At the DFT (r2SCAN) level, the neutral Se vacancy in ordered InTe0.5Se0.5 (space group Pm) shows a vacancy-induced Δμ_tot of 0.00 μ_B. At the DFT (r2SCAN) level, calcium pyrotantalate (space group P21) shows a V/N of 12.8 Å3/atom. In the lab, Ca2Ta2O7 (Fd-3m) shows a volume of 12.67 Å³/atom (diffraction). At the hybrid DFT (HSE06) level, Y11FeAl20O48 (space group F222) shows a computed direct gap E_g^dir of 3.65 eV. According to r²SCAN+rVV10, a (20-1) slab of Ag2HgSe2 (space group C2/m) has an ionization energy of 5.57 eV. At the DFT (r2SCAN) level, Ca4Ag3In (space group Pmm2) shows a ΔH_f of -0.35 eV/atom. At the r²SCAN+rVV10 level, RbAgSe4 (space group P212121) shows a ΔH_f of -0.46 eV/atom. According to an estimate of Ce³⁺'s light (r²SCAN+U ΔSCF and a learned potential's force constants), calcium thiosilicate (space group Pnma) has a predicted Stokes shift ΔS of the Ce³⁺ activator of 0.30 eV and a predicted full width at half maximum of each of the two Ce³⁺ emission sub-bands at room temperature of 216 meV. At the r²SCAN+rVV10 level, CdSnAsP (space group Cc) shows a bulk elastic modulus of 62 GPa. At the r²SCAN+U level, trirutile nickel tantalate shows a density ρ of 8.41 g/cm³ and a formation energy ΔE_cp relative to the most competing phases of -35 meV per atom. At the RPBE level, a (111) slab of nickel digermanide (space group Cmce) (spin-restricted) shows a workfunction of 4.48 eV. According to r²SCAN+rVV10, a neutral S vacancy in ZrTeS (space group P3m1) has a vacancy-induced Δμ_tot of 0.00 μ_B. At the DFT (r2SCAN) level, a (11-1) slab of PrCuSe2 (space group P21/c) (remark: 4f levels left out) shows an ionization energy of 5.09 eV. At the r²SCAN+rVV10 level, La4As2I3 (space group P-3m1) shows a ΔH_f of -1.74 eV/atom. At the DFT (r2SCAN) level, Li3Mn(IO3)6 (space group P-1) shows a V/N of 14.3 Å3/atom. According to DFT (r2SCAN), potassium monouranate (space group I4/mmm) has a bulk elastic modulus of 67 GPa. At the DFT (r2SCAN) level, WFeB (space group Pnma) shows a shear modulus G of 177 GPa and a Young modulus of 441 GPa.